Simulation summary

Sr2InUS6 in R3 | r2SCAN+rVV10 | largest spin moment within a sphere 1.18 μB
CeAgSi2 in Cmcm | DFT-r2SCAN | largest spin moment within a sphere 0.88 μB
La3MnAlS7 in P63 | DFT-r2SCAN | largest spin moment within a sphere 4.24 μB | mean spin splitting in the top 1 eV of filled states 0.015 eV | mean spin splitting in the bottom 1 eV of empty states 0.006 eV | best other order less best altermagnet 0.0 meV per magnetic atom
CaFeB4 in Pbam | DFT-r2SCAN | largest spin moment within a sphere 1.29 μB | best other order less best altermagnet -24 meV per magnetic atom
Ba2Cu(AsO4)2 in P-1 | r2SCAN+U | largest spin moment within a sphere 0.69 μB
SrRuTaO6 in P312 | DFT-r2SCAN | largest spin moment within a sphere 1.61 μB
FeSn2F6 in P21/c | r2SCAN+U | largest spin moment within a sphere 3.47 μB | mean spin splitting in the top 1 eV of filled states 0.000 eV | mean spin splitting in the bottom 1 eV of empty states 0.019 eV | best other order less best altermagnet 0.0 meV per magnetic atom
FeNb3S6 in P6322 | DFT-r2SCAN | largest spin moment within a sphere 3.26 μB | best other order less best altermagnet -50 meV per magnetic atom; vs experiment: ordered moment = 3.8 μB (for Fe, 4.2 K)
ZrCrP in Pnma | DFT-r2SCAN | largest spin moment within a sphere 2.60 μB | best other order less best altermagnet -223 meV per magnetic atom
Hg3USe2F6 in C2/m | r2SCAN+rVV10 | largest spin moment within a sphere 0.87 μB
Mn2HfTaO8 in Cmmm | r2SCAN+U | largest spin moment within a sphere 3.07 μB
MnPdPt2 in P4/mmm | DFT-r2SCAN | largest spin moment within a sphere 3.94 μB
LiAc4Ti3O12 in P-1 | r2SCAN+U | largest spin moment within a sphere 0.62 μB
Gd4B3C4 in P2/m | DFT-r2SCAN | largest spin moment within a sphere 6.96 μB
CsFeF4 in P4/nmm | r2SCAN+U | largest spin moment within a sphere 4.02 μB | best other order less best altermagnet -0.4 meV per magnetic atom
Mg2Co2P in P4/mbm | DFT-r2SCAN | largest spin moment within a sphere 1.14 μB
NpCl2F2 in P-1 | r2SCAN+rVV10 | largest spin moment within a sphere 2.61 μB
La3ScIn2 in Cmmm | DFT-r2SCAN | largest spin moment within a sphere 0.30 μB
CsV2MoO8 in P-1 | r2SCAN+U | largest spin moment within a sphere 0.49 μB
LiTlOsBr6 in P-31c | r2SCAN+rVV10 | largest spin moment within a sphere 1.20 μB
MnRu2 in Cmcm | DFT-r2SCAN | largest spin moment within a sphere 3.39 μB
VS2F5 in P1 | r2SCAN+U+rVV10 | largest spin moment within a sphere 0.77 μB
VCr3Ga2C2 in P3m1 | DFT-r2SCAN | largest spin moment within a sphere 1.61 μB
Sc3Zr3In in P63/m | DFT-r2SCAN | largest spin moment within a sphere 0.27 μB
MnFeAl2 in Cmmm | DFT-r2SCAN | largest spin moment within a sphere 3.16 μB
FeAsO4 in I-4 | r2SCAN+U | largest spin moment within a sphere 3.84 μB; vs experiment: FeAsO4 (P21/c): ordered moment = 4.01 μB (for Fe, 4.2 K, time-of-flight neutron powder diffraction)
La2Co3NiAs4 in P-4m2 | DFT-r2SCAN | largest spin moment within a sphere 1.46 μB
Rb3PuNb2O8 in P-3m1 | r2SCAN+U | largest spin moment within a sphere 4.40 μB
C6H12MnN8O2 in C2/c | r2SCAN+rVV10 | largest spin moment within a sphere 4.09 μB | mean spin splitting in the top 1 eV of filled states 0.012 eV | mean spin splitting in the bottom 1 eV of empty states 0.001 eV
Cu5FeS4 in Pm | DFT-r2SCAN | largest spin moment within a sphere 3.34 μB
BaFeP2O7 in P21/c | r2SCAN+U | largest spin moment within a sphere 3.41 μB | best other order less best altermagnet -0.8 meV per magnetic atom
TaCoNiGa in F-43m | DFT-r2SCAN | largest spin moment within a sphere 1.35 μB